Computed values

According to optB86b-vdW, Sr2CN2F2 in P-3m1 has a computed bandgap of 3.62 eV. At the HSE06 hybrid DFT level, Hf4PbSe8Te2 in P3m1 (remark: doubtful: it includes the strain energy of another functional's geometry) shows an enthalpy of formation of -1.12 eV per atom. According to optPBE-vdW, BaSrBi4O12 (barium strontium bismuth oxide) in C2/m (-0.8% equibiaxial strain in (001)) has a computed minimum vertical band gap of 1.526 eV. According to HSE06 hybrid DFT, Cr5NiTe8 in P2/m (-1% biaxial strain in the (001) plane) (remark: doubtful) has a computed bandgap of 0.00 eV. According to SCAN+rVV10, LaPtIn4Ga2 intermetallic in P4/mmm (remark: doubtful: it includes the strain energy of another functional's geometry) has an enthalpy of formation of -0.62 eV per atom. At the GGA-PBEsol level, TiMo2Si2C5 in P3m1 shows an enthalpy of formation of 0.13 eV per atom. At the HSE06 hybrid DFT level, LaCoPtSi2 (lanthanum cobalt platinum silicide) in P4/nmm shows an enthalpy of formation of -0.93 eV per atom. According to GGA-PBEsol, Co5AlCu intermetallic in I4mm (-0.8% equibiaxial strain in (001)) has a (001) out-of-plane strain of 1.276 %. According to MS0, Fe2As2N3Br3 in P1 (using the Fe2P2N3Br3 cell parameters) has a direction-averaged hole mass mh (harmonic mean) of 0.885 m0 and a maximum local spin moment of 3.592 Bohr magnetons. According to r2SCAN meta-GGA, FeIr3Pd3 intermetallic in Cm (remark: not the ground state) has a magnetization M of 0.61 Bohr magnetons per atom. At the EAM (force field) level, PtAu3Cu2Al10 intermetallic in Amm2 (remark: doubtful: it relaxed to a cell whose proportions differ from the given one's by over 8%) shows an average volume per atom of 16.0 Å³ per atom. According to HSE06 hybrid DFT, ordered Sn0.5Si0.5N in Ima2 (pressure: 10 GPa) has a computed minimum vertical band gap of 1.838 eV. At the r2SCAN meta-GGA level, Nb2CoNiSi4 in Pm shows an average DOS within approximately ±0.2 eV of the Fermi level of 0.395 states/eV per atom. According to GGA-PBEsol, Hf2Ti2C3O in R-3m (at 15 GPa) has an average DOS within approximately ±0.2 eV of the Fermi level of 0.360 states/eV per atom, a Voigt–Reuss–Hill shear modulus of 188.8 GPa, a Young's modulus (Voigt–Reuss–Hill average) of 467.9 GPa, an elastic tensor component C11 of 557.8 GPa, an elastic tensor component C12 of 168.7 GPa and an elastic tensor component C13 of 187.4 GPa. At the MACE-MPA-0 (machine-learned potential) level, LaFe2Pb intermetallic in P6_3/mmc shows an enthalpy of formation of 0.16 eV per atom. Experimentally, BiNbO4 (P-1) has a band gap of 3.36 eV (powder, diffuse reflectance). According to r2SCAN meta-GGA, BiNbO4 in Cmc21 has a computed minimum vertical band gap of 3.143 eV. At the GGA-PBEsol level, CuBa2Fe2N3 (copper barium iron nitride) in C2/c shows a magnetization M of 0.00 Bohr magnetons per atom. According to GGA-PBEsol, Ti4B3C in Pm-3m has a compression modulus of 202 GPa. According to HSE06 hybrid DFT, Al2Ga2N2PAs in Amm2 (Amm2-ordered, unlike-pair fraction 67%) (remark: doubtful: it includes the strain energy of another functional's geometry) has a configurational energy (Cm ordering taken as zero) of -3.323 meV/atom. At the r²SCAN-L level, LuNbSe4 (lutetium niobium selenide) in C2/c (remark: doubtful: it includes the strain energy of another functional's geometry) shows an enthalpy of formation of -1.17 eV per atom. According to RS-DDH, CaSiP2O8 in C2/c has a computed minimum vertical band gap of 9.661 eV. According to rev-vdW-DF2, As4Te3 in R-3m has an enthalpy of formation of 0.02 eV per atom. According to WC, Rb2KAs (rubidium potassium arsenide) in P6_3/mmc (+1% equibiaxial strain in (0001)) has an average DOS within approximately ±0.2 eV of the Fermi level of 0.682 states/eV per atom. According to HSE06 hybrid DFT, Fe4Pt3Ni intermetallic in C2/m (remark: doubtful: it includes the strain energy of another functional's geometry) has an enthalpy of formation of -0.43 eV per atom. According to GGA-PBEsol, EuNiSnGe2 (europium nickel tin germanide) in I4mm has a magnetization M of 1.36 Bohr magnetons per atom. At the GGA-PBEsol level, NaLaZr2O6 (sodium lanthanum zirconium oxide) in R3 (-0.75% uniaxial deformation along [1-100]) shows a strain energy of 0.496 meV/atom and a σ_uniaxial (tensile > 0) of -1.450 GPa. In experiments on unstrained Ir (Fm-3m), the volume is 14.15 Å³/atom (diffraction). According to rMS-RPBEl, fcc Ir in Fm-3m (+1.5% biaxial strain in the (110) plane) has an average volume per atom of 14.3 Å³ per atom. At the r2SCAN meta-GGA level, RbTiPO5 in Pna21 (at 2.5 GPa) (remark: doubtful) shows a direction-averaged hole mass mh (harmonic mean) of 1.966 m0. At the GGA-PBEsol level, VPd5Si in P4/mmm (on the lattice of TiPd5Si) shows a magnetization M of 0.19 Bohr magnetons per atom. At the DFT-LDA level, COSe in R3m (+4.5% equibiaxial strain in (10-10)) shows an average volume per atom of 21.0 Å³ per atom. According to r2SCAN meta-GGA, Ba4SrMgN2Bi2 in Cmmm has a compression modulus of 42 GPa. At the GGA-PBEsol level, Mo4SiC2P in P-6m2 (remark: doubtful: two programs disagree under PBEsol) shows an imaginary refractive index (589 nm) of 4.115.